Simulation summary

crystal	space group	system	functional	remark	result	experimental value
potassium rubidium thallium iodide (K2RbTlI4)	P2/m	-	PBEsol	-	minimum optical phonon frequency ω_min at the Γ point (imaginary modes negative) 22.57 cm^-1; average electronic part of the relative permittivity 3.494; directionally averaged long-wavelength refractive index 1.869	-
2H-WS2	-	-	PET-OMAD-S+D3(BJ) (machine-learned potential)	-	directionally averaged lattice thermal conductivity κ_L at 300 K 129.7 W/mK; phonon thermal conductivity κ_ph in the plane normal to c at 300 K 190.7 W/mK; lattice contribution to the c-axis thermal conductivity at 300 K 7.825 W/mK; mean κ_lat of the monoisotopic crystal at T = 300 K 172.7 W/mK	thermal conductivity 53 W/(m K) (bilayer), thermal conductivity 124 W/(m K) (in the basal plane, 295 K), thermal conductivity 2.9 W/(m K) (along c, 295 K, frequency-domain thermoreflectance)
calcium magnesium germanide (CaMg4Ge3)	P4/mmm	-	PBEsol	-	formation energy from the elements -0.4 eV per atom	-
V-W-Pt compound VWPt6	P-6m2	-	PBEsol+DMFT	-	largest lasting magnetic moment of any d shell in the paramagnetic regime 0.644 μB; largest instantaneous d-shell moment m_inst 1.977 μB; m*/m_band 1.304	-
tin lead silicide (Sn2PbSi5)	P-42m	-	TPSS	-	D(E) averaged from about 0.2 eV below to about 0.2 eV above E_F 0.018 states/eV per atom	-
Y-Cu-Ag-Sn compound Y2CuAgSn	Amm2	at p = 6 GPa	HSE06	-	minimum optical phonon frequency ω_min at the Γ point (imaginary modes negative) 80.51 cm^-1	-
Sc-Rh-Ni-In compound ScRhNiIn	F-43m	-	PET-OMat-S (machine-learned potential)	-	bulk modulus B_0 131 GPa	-
zircon-type BiVO4	-	+1.6% strain applied along the [100] axis	PBE0	without LO-TO splitting	highest phonon wavenumber at q = 0 (without LO–TO splitting) 901 cm^-1	unstrained BiVO4 (I41/amd): highest zone-centre phonon 858 cm⁻¹ (Raman)
ZrNb2N	P4/nmm	-	HSE06	-	V/N 15 A^3/atom	-
MgAg2SiS4	I-42m	-	DD-r2SCANH	-	computed direct gap E_g,dir 3.150 eV	-
Sr-Ag-Au compound SrAg2Au	R3m	-	vdW-DF-cx	-	computed bandgap energy 0.0 eV	-
AlIn2Se2S2	C2/m	-	PBEsol	-	V/N 22 A^3/atom	-
copper silicide (Cu5Si)	P-62m	-	SOGGA11	-	V/N 13 A^3/atom	-
PbSe2	P42/mnm	-	r2SCAN	-	ρ 6.525 g/cm3; average nearest-neighbour interatomic distance 2.803 Å; a-axis length 6.632 Å; c-axis length 4.225 Å; average nearest-neighbor distance at the 3-coordinate Se site 2.818 Å	-
Sr6AgN	C2/m	-	HSE06	-	bulk modulus B_0 18 GPa	-
LaBiCu2O2Te2	P4mm	-	HSE06	-	formation energy from the elements -1.3 eV per atom	-